Task: estimate the r2SCAN+D3(BJ) result for Sb2Te3 in R-3m (at 4 GPa).
Answer: mean atomic volume 29.8 Å^3/atom
Experimentally, Sb2Te3 (R-3m) at ambient pressure has a volume of 31.24 Å³/atom (diffraction).

Q: What does PBE+D3(BJ) give for Ta2NbTe6 in Cm (-0.75% biaxial strain in the (100) plane)?
A: The calculated band-gap energy is 0.00 eV.

Q: What does PET-MAD-S 1.6 (machine-learned potential) give for C15 YAl2?
A: The mean atomic volume is 20.3 Å^3/atom.

Task: estimate the PET-OMat-S (machine-learned potential) result for TlSbTe2 in R-3m.
Answer: mean atomic volume 35.0 Å^3/atom
As measured, it has a volume of 32.93 Å³/atom (diffraction).

Task: estimate the GGA-PBE result for NbTi3O8 in C2/m (-2.4% uniaxial strain along [100]).
Answer: magnetic moment per atom 0.05 Bohr magnetons per atom

Q: What does PBE+U give for Ba2LaMn3O7 in Pmmm?
A: The heat of formation is -2.67 eV per atom.

Q: What does PBE+U give for Ca3VO4F in I4/mcm?
A: The magnetic moment per atom is 0.22 Bohr magnetons per atom.

Task: estimate the GGA-PBE result for half-Heusler LiZnP.
Answer: incompressibility 64 GPa

Q: What does PET-OMAD-S (machine-learned potential) give for wurtzite Si0.5Ge0.5 in P6_3mc (-2.4% uniaxial strain along [11-20])?
A: The lowest zone-center optical phonon frequency (negative if imaginary) is 67.16 cm⁻¹.

Q: What does LDA give for Tl2Ga2SeTe3 in Fmm2 (-1.5% uniaxial strain along [100])?
A: The mean atomic volume is 27.8 Å^3/atom.

Task: estimate the GGA-PBEsol result for KLaTiNbO6 in F-43m.
Answer: heat of formation -2.98 eV per atom

Q: What does GGA-PBE give for CoH in Fm-3m (remark: without LO-TO splitting)?
A: The highest phonon wavenumber at q = 0 (without LO–TO splitting) is 680 cm⁻¹.